Calculated properties

Q: What does HSE give for the (112̄0) InGa₃N₂Sb₂ surface [R3m] (slab thickness = 5.7 Å)?
A: The computed electronic band gap is 0.48 eV.

Q: What does HSE give for the (010) arsenopyrite-type FeAsSe surface (slab thickness = 5.8 Å)?
A: The computed electronic band gap is 0.67 eV.
When bulk FeAsSe (P21/c) is measured, the band gap is 0.6 eV (Arrhenius slope of resistivity).